DFT results

Within GGA-PBEsol, Ta4GaB in P4/mcc is found to have an electronic DOS in a window of about ±0.4 eV centered on the Fermi energy of 0.479 states/eV per atom. Mn2Ga5 in P4/mbm (+3.6% biaxial strain in the (110) plane) was studied in GGA-PBEsol, where its electronic DOS in a window of about ±0.4 eV centered on the Fermi energy equals 0.482 states/eV per atom, its spin polarization around the Fermi energy equals -13.05 %, its max. atomic spin moment ms equals 2.403 μ_B and its direction-averaged in-plane stress σip (positive for tension) equals 7.768 GPa. Experiment gives unstrained Mn2Ga5 (P4/mbm) an ordered moment of 1.777 μB (for Mn, neutron diffraction). Ni9Cd3CN2 in P-3m1 was studied in r²SCAN, where its electronic DOS in a window of about ±0.4 eV centered on the Fermi energy equals 0.701 states/eV per atom. Within OFR2, V5Ni in P63/mmc (+5.4% shear strain between [1-100] and [0001]) is found to have an electronic DOS in a window of about ±0.4 eV centered on the Fermi energy of 1.185 states/eV per atom.